First-principles data

| Compound | Space group | System | Functional | Remark | Calculated band gap E_g [eV] | measured |
|---|---|---|---|---|---|---|
| Ga2Al2NP3 | Cm, No. 8 | - | PBEsol | - | 0.29 | - |
| TiNb3MoNi | I4/mmm, No. 139 | - | HSEsol | - | 0.00 | - |
| Sb3Se4 | R-3m, No. 166 | freestanding sheet, number of layers: 2 | HSE12s | - | 0.00 | - |
| In2PSb | P-3m1 | (10-10) surface, 3.4 Å film | r2SCAN | - | 0.00 | - |
| CsI2Br | Pnma | (001) surface, 14.5 Å film | HSE06 | - | 3.07 | - |
| aluminium selenide (1 1 0) | Imm2, No. 44 | 18.1 Å thick | r2SCAN | - | 2.44 | bulk Al2Se3 (defect wurtzite, P63mc): band gap = 3.1 eV (300 K) |
| Co2PtNi3 | Amm2 | (010) surface, 6.4 Å film | HSEsol | - | 0.00 | - |
| Hf3Co2NiSi3 (11-20) | P3m1, No. 156 | 3.9 Å thick | HSE06 | - | 0.00 | - |
| Sc3RuRh2Ga3 (10-10) | P-62m, No. 189 | 18.9 Å thick | HSE06 | - | 0.00 | - |
| TaAu2Cu (1 1 0) | P4mm, No. 99 | 10.1 Å thick | rev-vdW-DF2 | - | 0.00 | - |
| δ′-dititanium nitride (1 0 1) | I4_1/amd, No. 141 | 7.4 Å thick | HISS | - | 0.00 | - |
| Ti3In2 (10-11) | R-3m, No. 166 | 3.9 Å thick | HSE06 | - | 0.00 | - |
| MgGe2SnSe4 | Cmmm, No. 65 | - | evGW0@r2SCAN | doubtful: the gap is so narrow that the bands may be crossed or inverted | 0.12 | - |
| Y3Ni2CuAl3 | - | (10-10)-oriented film, about 12 Å thick, orientation given in the ordered crystal's axes, with scandium in place of the outermost yttrium | HSE12 | - | 0.00 | - |
| MgPt2In (1 0 0) | I4/mmm, No. 139 | 4.2 Å thick | HSE06 | - | 0.00 | - |
| NbW3Mo2 (0 1 0) | Imma, No. 74 | 9.5 Å thick | HSE06 | - | 0.00 | - |
| Li9BiSb2 | Immm | (001) surface, 13.9 Å film | HISS+SOC | - | 1.18 | - |
| Zr2RhAu6 | C2/m, No. 12 | - | HSE12s | - | 0.00 | - |
| Cu7Zn2 | - | (10-10) film, about 12 Å thick | HSE06 | - | 0.00 | - |
| silver difluoride (1 0 1) | I4/mcm, No. 140 | 8.6 Å thick | MS0 | - | 0.00 | bulk AgF2 (alpha-AgF2, Pbca): band gap = 2.2 eV (ceramic, spectroscopic ellipsometry) |
| Ti2SiAsTe2 | P-4m2, No. 115 | - | LDA | - | 0.00 | - |
| Sc2Pd2Ge3 (1 1 0) | Cmcm, No. 63 | 7.8 Å thick | PBEsol | - | 0.00 | - |
| YbZnSn | P63mc | - | HSE06 | - | 0.00 | band gap = 0 eV (metallic, no gap) |
| BaAgSF | P4/nmm, No. 129 | - | r2SCAN+SOC | - | 1.88 | - |